Computed values

Crystal & Space group & Case & Method & Remark & Result & lab value \\
\hline
Au2CuSn3 & C2/m, No. 12 & - & r2SCAN+rVV10 & - & calculated electronic band gap 0.00 eV & - \\
IrAg & R-3m, No. 166 & - & PBE & doubtful & N(E) within ~0.2 eV of E_F 1.183 states/eV per atom & - \\
Co2IrNiAs2 & P-62m, No. 189 & +1% isotropic strain within the (0001) plane & MACE-MPA-0 (machine-learned potential) & doubtful: it relaxed to a cell whose proportions differ from the given one's by over 8% & cell volume per atom 13.3 Å³ per atom & - \\
NaMgF3 & Pm-3m & - & PBEsol & - & cell volume per atom 11.9 Å³ per atom & NaMgF3 (Pnma): volume 11.25 Å³/atom (250 K, diffraction) \\